Simulation summary

Formula	Symmetry	System	Method	Remark	Result	observed
HfN4Sc3	No. 221	-	r²SCAN	-	formation energy -2.19 eV per atom	-
LiAgF2	R-3m	-	HSE06@PBE	-	calculated smallest direct gap 5.037 eV	-
Ruddlesden-Popper Ba2SnO4	I4/mmm	+3% biaxial strain in the (001) plane, other dimensions held	GGA-PBEsol	-	energy relative to the unstrained cell 19.51 meV/atom; mean in-plane stress, positive in tension 6.082 GPa	-
HfNbCN	R3m	+3% uniaxial strain along [1-100], other dimensions held	DFT-LDA	-	density of states within about 0.2 eV of the Fermi level 0.334 states/eV per atom; mean Fermi velocity 6.692 10⁵ m/s; energy relative to the unstrained cell 16.48 meV/atom; uniaxial stress, positive in tension 15.63 GPa	-
AlCuMoNi	No. 47	(001) biaxial strain, ε = -1%	GGA-PBEsol	-	density of states within about 0.2 eV of the Fermi level 1.008 states/eV per atom; mean Fermi velocity 2.628 10⁵ m/s; energy relative to the unstrained cell 1.806 meV/atom; mean in-plane stress, positive in tension -2.395 GPa	-
Mo2SSe3	Pmn21	-1.6% biaxial strain in the (001) plane	GFN1-xTB (tight binding)	doubtful: it relaxed to a cell whose proportions differ from the given one's by over 8%	volume 19.1 Å³ per atom	-
ScTaO4	Cmmm	-	MACE-MPA-0 (machine-learned potential)	-	shear modulus (Hill average) 89.82 GPa; Young's modulus (Hill average) 232.3 GPa; Poisson's ratio (Hill average) 0.293; longitudinal speed of sound in a polycrystal 6.824 km/s; transverse speed of sound in a polycrystal 3.691 km/s; elastic Debye temperature 533.2 K	-
trigonal tellurium	No. 152	(0001) biaxial strain, ε = -0.75%	PBE+D3(BJ)	without LO-TO splitting	highest zone-center phonon 127 cm⁻¹	unstrained Te (hexagonal (trigonal) tellurium, P3121): highest zone-centre phonon = 141.1 cm⁻¹ (Raman)
C2HfSi	No. 186	(0001) biaxial strain, ε = -0.8%	GGA-PBEsol	doubtful	static dielectric constant 19.7	-
ordered W0.75Mo0.25Te2	No. 6	-	DFT-LDA	doubtful: it includes the strain energy of another functional's geometry	formation energy -0.15 eV per atom	-
RuIr	P4/mmm	+1.5% shear strain between [001] and [110]	revPBE	-	calculated band gap 0.00 eV	-
LiAlSn2O6	P4/mmm	-	GGA-PBEsol	doubtful	density of states within about 0.2 eV of the Fermi level 0.082 states/eV per atom	-
MoS2	-	sheet	PET-MAD-S 1.6 (machine-learned potential)	-	lowest optical phonon at the zone centre (negative if imaginary) 257.0 cm⁻¹	-
zinc-blende aluminum antimonide	-	-	WC	-	calculated smallest direct gap 1.200 eV	smallest direct gap = 2.22 eV
ordered W0.5Mo0.5S2	No. 187	(0001) biaxial strain, ε = +1.5%	DFT-LDA	-	energy relative to the unstrained cell 6.819 meV/atom; mean in-plane stress, positive in tension 4.364 GPa	-
perovskite CaH3Pd	-	-	GGA-PBEsol	-	formation energy -0.61 eV per atom	-